Simulation summary

- rhombohedral vanadium sulfide VS2 [R-3m, No. 166], in the NbS2 lattice: r2SCAN+rVV10 (remark: without LO-TO splitting) highest zone-center phonon 353 cm⁻¹; vs experimental value: unstrained VS2 (P-3m1): highest zone-centre phonon = 390 cm⁻¹ (powder, 5 K, far-infrared absorption in a CsI pellet)